Calculated properties

DFT-PBEsol run on LaRhH6 (lanthanum rhodium hydride) (R-3m, No. 166) finished: elastic constant C13 = 39.75 GPa, elastic constant C33 = 107.7 GPa, elastic constant C44 = 43.70 GPa, Poisson's ratio (Hill average) = 0.228, longitudinal speed of sound in a polycrystal = 4.808 km/s, transverse speed of sound in a polycrystal = 2.853 km/s
optPBE-vdW run on hexagonal tantalum heminitride (P-31m, No. 162), -1.2% [1-100] uniaxial strain finished: volume = 13.5 Å³ per atom
DFT-r2SCAN run on Ta-Ti compound TaTi (P4/nmm, No. 129), biaxially strained by +3% in the (100) plane finished: density of states within about 0.2 eV of the Fermi level = 1.799 states/eV per atom, mean Fermi velocity = 3.176 10⁵ m/s, energy relative to the unstrained cell = 14.09 meV/atom, mean in-plane stress, positive in tension = 4.088 GPa
DFT-r2SCAN run on SnAg2STe2 (P3m1, No. 156), in the In2SnSTe2 lattice (remark: doubtful: this method may have relaxed the cell to another structure than the given one) finished: density of states within about 0.2 eV of the Fermi level = 0.608 states/eV per atom
evGW@r²SCAN run on LiSbS2 (Pnma, No. 62) finished: theoretical band gap = 2.90 eV
HSE06+BSE run on carbon dioxide (CO2) (R-3m, No. 166) finished: median energy of the optical transitions = 10.93 eV
PET-MAD-S 1.6+D3(BJ) (machine-learned potential) run on Sn3TiSSe7 (P3m1, No. 156), biaxially strained by -1.5% in the (0001) plane finished: energy relative to the unstrained cell = 4.896 meV/atom, mean in-plane stress, positive in tension = -2.162 GPa
mTASK run on TlNiAlF6 (thallium nickel aluminum fluoride) (P312, No. 149), biaxially strained by +1.2% in the (0001) plane finished: largest spin moment on one atom = 1.824 μB
MS1 run on WP (Fm-3m) finished: theoretical band gap = 0.00 eV; vs observed: WP (Pnma): band gap 0 eV (a metal, no gap)
MACE-MPA-0 (machine-learned potential) run on Cr-Pt compound Cr3Pt7 (C2/m, No. 12) finished: formation energy = -0.23 eV per atom
DFT-r2SCAN run on CaN6 (calcium nitride) (Fddd, No. 70), biaxially strained by -1.2% in the (100) plane finished: theoretical band gap = 3.82 eV
DFT-HSE06 run on Ba3Ta2CrO9 (barium tantalum chromium oxide) (P-3m1, No. 164), +2% [0001] uniaxial strain finished: density of states within about 0.4 eV of the Fermi level = 0.108 states/eV per atom, spin polarisation near the Fermi level = -89.71 %, largest spin moment on one atom = 2.452 μB
SevenNet-l3i5 (machine-learned potential) run on Hf-Zn compound Hf3Zn5 (Pmmm, No. 47) finished: formation energy = -0.16 eV per atom
r²SCAN+rVV10 run on Hf-Mn-Ni compound HfMn2Ni9 (I4/mmm, No. 139), 56% unlike-species pairs, I4/mmm ordering (remark: doubtful: it includes the strain energy of another functional's geometry) finished: energy relative to the P4/mmm order = 9.009 meV/atom
LAK run on ScInAlN3 (P3m1) (remark: doubtful: it includes the strain energy of another functional's geometry) finished: formation energy = -1.11 eV per atom
DFT-PBEsol run on Hg3CdS2Te2 (R3m, No. 160) finished: formation energy = -0.18 eV per atom
DFT (LDA) run on HfPtSnS6 (hafnium platinum tin sulfide) (Cm, No. 8) finished: theoretical band gap = 1.09 eV
DFT-r2SCAN run on Sr3TiAl2O9 (strontium titanium aluminum oxide) (P-3m1, No. 164), +3% [0001] uniaxial strain finished: mean transverse strain = -0.685 %
MACE-MPA-0 (machine-learned potential) run on YTaN2O (Ima2) finished: shear modulus (Hill average) = 101.9 GPa, Young's modulus (Hill average) = 259.0 GPa, energy relative to the P21/c structure = 44.43 meV/atom, Poisson's ratio (Hill average) = 0.271, longitudinal speed of sound in a polycrystal = 6.290 km/s, transverse speed of sound in a polycrystal = 3.527 km/s
M06-SX run on Mg2Mn4Se4TeS (Cm) finished: magnetic moment = 1.67 μB per atom
SevenNet-0 (machine-learned potential) run on caesium hexafluoroiridate(IV) (Cs2IrF6) (Fm-3m, No. 225) finished: formation energy = -2.21 eV per atom
DFT (LDA) run on ordered MoTe1.75Se0.25 (Cm, No. 8), (100)-plane biaxial strain: -3.6%, cell clamped out of plane (remark: doubtful) finished: electron effective mass = 0.42 electron masses
r²SCAN+rVV10 run on ZrPt3Se5Te3 (P3m1) finished: volume = 23.6 Å³ per atom
EAM (force field) run on Ta-W compound Ta5W3 (R32, No. 155), -1% [0001] uniaxial strain finished: energy relative to the unstrained cell = 0.938 meV/atom, uniaxial stress, positive in tension = -1.711 GPa
vdW-DF-cx run on tin oxalate (SnC2O4) (C2/c, No. 15), biaxially strained by -1% in the (001) plane finished: theoretical smallest direct gap = 2.457 eV
DFT-PBEsol run on Ru-Co compound Ru7Co (Fm-3m, No. 225), biaxially strained by -0.8% in the (001) plane finished: volume = 12.9 Å³ per atom
PBEsol+SOC run on Ni-Rh-Pd-Ga compound NiRhPdGa (F-43m, No. 216), biaxially strained by -2% in the (001) plane finished: density of states within about 0.2 eV of the Fermi level = 1.144 states/eV per atom, largest spin moment on one atom = 0.526 μB, largest orbital moment on one atom, in size = 0.075 μB
r²SCAN+D3(BJ) run on C26H10F4S4 (P21/c), at 0.5 GPa finished: lowest optical phonon at the zone centre (negative if imaginary) = 21.93 cm⁻¹
AM05 run on Nb-V compound NbV3 (P4/nmm, No. 129) finished: volume = 14.2 Å³ per atom
DFT (LDA) run on WSn3Te2S2Se4 (Pm, No. 6), in the Mo3WTe2S2Se4 lattice finished: density of states within about 0.4 eV of the Fermi level = 0.426 states/eV per atom
DFT-r2SCAN run on Ni-In compound Ni2In3 (P-3m1, No. 164) finished: lattice constant a = 4.383 Å, lattice constant c = 5.302 Å, density = 8.692 g/cm³, mean distance to the nearest neighbour = 2.627 Å; vs observed: a = 4.39, c = 5.3 Å (δ', D5_13)
DFT-PBEsol run on Pd-Ni-Cu compound PdNiCu3 (C2/c, No. 15) finished: density of states within about 0.2 eV of the Fermi level = 0.606 states/eV per atom